CuNbPtW (space group Pmm2), at a pressure of 4 GPa
functional: DFT-r2SCAN
a: 2.717 Å
unit-cell edge length b: 4.456 Å
unit-cell edge length c: 4.893 Å
mass density: 15.01 g cm⁻³
average nearest-neighbor distance: 2.713 Å
minimum first-shell distance around Cu: 2.709 Å

alpha-PbO2-type GeO2 (space group Pbcn), -2% (010) biaxial strain
functional: DFT-HSE06
a: 4.221 Å
unit-cell edge length b: 5.406 Å
unit-cell edge length c: 4.666 Å
mass density: 6.528 g cm⁻³
average nearest-neighbor distance: 1.843 Å
minimum first-shell distance around Ge: 1.843 Å
experiment: unstrained GeO2 (tetragonal, P42/mnm): density = 6.239 g/cm³ (298 K)

Bi2O2S (space group Pnnm)
functional: DFT-PBEsol
a: 3.822 Å
unit-cell edge length b: 11.91 Å
unit-cell edge length c: 3.820 Å
mass density: 9.209 g cm⁻³
average nearest-neighbor distance: 2.452 Å
experiment: a = 3.874 Å (X-ray diffraction, on the paper's own axes)

Ge4Ni3Pt3 (space group Cm)
functional: DFT-r2SCAN
a: 11.84 Å
unit-cell edge length b: 3.384 Å
unit-cell edge length c: 7.280 Å
mass density: 11.98 g cm⁻³
average nearest-neighbor distance: 2.440 Å
conventional unit-cell parameter β: 90.71 °

AsGaInP (space group Pmm2), at a pressure of 2 GPa
functional: DFT-HSE06
a: 4.026 Å
unit-cell edge length b: 4.052 Å
unit-cell edge length c: 5.769 Å
mass density: 5.125 g cm⁻³
average nearest-neighbor distance: 2.436 Å
minimum first-shell distance around P: 2.389 Å

Ag3Nb5 (space group Cmm2)
functional: DFT-r2SCAN
a: 3.348 Å
unit-cell edge length b: 4.414 Å
unit-cell edge length c: 19.14 Å
mass density: 9.257 g cm⁻³
average nearest-neighbor distance: 2.770 Å

La3MgO (space group Pm-3m), at a pressure of 2 GPa
functional: DFT-r2SCAN
a: 5.068 Å
mass density: 5.831 g cm⁻³
average nearest-neighbor distance: 2.744 Å
minimum first-shell distance around O: 2.534 Å
maximum distance from O to its first-shell neighbors: 2.534 Å
relative change in volume ΔV/V_0: -3.188 %

CO2 (space group P42/mnm)
functional: HSE06+D3
remark: doubtful: two programs disagree under rVV10
a: 4.337 Å

PbSe3Sn2 (space group P-3m1)
functional: DFT-r2SCAN
a: 4.294 Å
unit-cell edge length c: 10.53 Å
mass density: 6.732 g cm⁻³
average nearest-neighbor distance: 3.026 Å

MgS3Te3Zn5 (space group P3m1)
functional: DFT-PBEsol
a: 4.086 Å
unit-cell edge length c: 19.94 Å
mass density: 4.780 g cm⁻³
average nearest-neighbor distance: 2.454 Å
minimum first-shell distance around Zn: 2.311 Å
maximum distance from Zn to its first-shell neighbors: 2.635 Å

rhombohedral Lu6MoO12
functional: DFT-r2SCAN
a: 9.616 Å
unit-cell edge length c: 9.137 Å
mass density: 9.108 g cm⁻³
average nearest-neighbor distance: 2.068 Å
minimum first-shell distance around Mo: 1.935 Å
maximum distance from Mo to its first-shell neighbors: 1.935 Å
experiment: a = 9.594, c = 9.127 Å (powder X-ray diffraction)

CaCuO2 (space group P4/mmm)
functional: DFT-r2SCAN
a: 3.843 Å
unit-cell edge length c: 3.170 Å
mass density: 4.809 g cm⁻³
average nearest-neighbor distance: 2.064 Å
experiment: a = 3.853, c = 3.177 Å (powder)

C8H12N4 (space group P-1), -2.4% uniaxial strain along [001]
functional: HSE06+D3
a: 5.341 Å
unit-cell edge length b: 6.117 Å
unit-cell edge length c: 7.313 Å
mass density: 1.216 g cm⁻³
average nearest-neighbor distance: 1.143 Å
minimum first-shell distance around C: 1.088 Å
experiment: C8H12N4 (P-1): a = 5.422, b = 6.157, c = 7.628 Å (183 K, X-ray diffraction, on the paper's own axes)

MnPd (space group P4/mmm)
functional: DFT-PBEsol
a: 2.783 Å
unit-cell edge length c: 3.621 Å
mass density: 9.559 g cm⁻³
average nearest-neighbor distance: 2.674 Å
minimum first-shell distance around Mn: 2.674 Å
maximum distance from Mn to its first-shell neighbors: 2.783 Å
experiment: a = 2.877, c = 3.585 Å (diffraction)

Au2BiCu2Sn (space group Cmcm)
functional: DFT-r2SCAN
a: 6.000 Å
unit-cell edge length b: 12.78 Å
unit-cell edge length c: 6.007 Å
mass density: 12.24 g cm⁻³
average nearest-neighbor distance: 2.692 Å

Cu4Ni (space group P42/m), at a pressure of 12 GPa
functional: DFT-r2SCAN
a: 5.551 Å
unit-cell edge length c: 6.862 Å
mass density: 9.828 g cm⁻³
average nearest-neighbor distance: 2.446 Å
minimum first-shell distance around Ni: 2.444 Å
maximum distance from Ni to its first-shell neighbors: 2.484 Å

B4V3 (space group Immm), under uniaxial strain of +1.5% in the [001] direction
functional: DFT-r2SCAN
a: 2.966 Å
unit-cell edge length b: 3.018 Å
unit-cell edge length c: 13.36 Å
mass density: 5.446 g cm⁻³
average nearest-neighbor distance: 1.964 Å
minimum first-shell distance around B: 1.747 Å
experiment: B4V3 (Immm): a = 2.986, b = 3.03, c = 13.18 Å (diffraction, on the paper's own axes); unstrained B4V3 (orthorhombic, Immm): density = 5.43 g/cm³ (theoretical density)

BaLa2O2 (space group I4/mmm)
functional: DFT-r2SCAN
a: 4.185 Å
unit-cell edge length c: 19.83 Å
mass density: 4.275 g cm⁻³
average nearest-neighbor distance: 2.744 Å
minimum first-shell distance around Ba: 4.185 Å
maximum distance from Ba to its first-shell neighbors: 4.185 Å

S6SnTiZr (space group R3)
functional: HSE06+D3
a: 6.198 Å
unit-cell edge length c: 18.00 Å
mass density: 3.745 g cm⁻³
average nearest-neighbor distance: 2.462 Å
minimum first-shell distance around Ti: 2.435 Å
maximum distance from Ti to its first-shell neighbors: 2.436 Å

Ca2O8V3 (space group C2/m), +0.75% (001) biaxial strain
functional: DFT-HSE06
a: 11.23 Å
unit-cell edge length b: 6.216 Å
unit-cell edge length c: 4.838 Å
mass density: 3.819 g cm⁻³
average nearest-neighbor distance: 1.908 Å
minimum first-shell distance around Ca: 2.314 Å

AgF2H (space group R-3m), +2% (0001) biaxial strain
functional: DFT-PBEsol
a: 3.766 Å
unit-cell edge length c: 13.66 Å
mass density: 4.360 g cm⁻³
average nearest-neighbor distance: 1.472 Å
minimum first-shell distance around Ag: 2.451 Å
maximum distance from Ag to its first-shell neighbors: 2.451 Å

Cd3Mg2S3Se2 (space group Imm2)
functional: DFT-HSE06
a: 4.180 Å
unit-cell edge length b: 4.187 Å
unit-cell edge length c: 29.32 Å
mass density: 4.141 g cm⁻³
average nearest-neighbor distance: 2.529 Å

beta-OPb (space group Pbcm), +2.4% (100) biaxial strain
functional: r²SCAN+rVV10
a: 5.842 Å
unit-cell edge length b: 5.635 Å
unit-cell edge length c: 4.834 Å
mass density: 9.316 g cm⁻³
average nearest-neighbor distance: 2.229 Å
minimum first-shell distance around O: 2.229 Å
experiment: OPb (Pbcm): a = 5.876 Å (diffraction, on the paper's own axes); unstrained OPb (massicot, Pbcm): density = 9.641 g/cm³ (300 K, X-ray cell volume)

ScHf2Fe9 (space group R-3m), -3% uniaxial strain along [0001]
functional: DFT-PBEsol
a: 4.837 Å
unit-cell edge length c: 22.65 Å
mass density: 9.820 g cm⁻³
average nearest-neighbor distance: 2.452 Å
minimum first-shell distance around Hf: 2.749 Å
maximum distance from Hf to its first-shell neighbors: 3.201 Å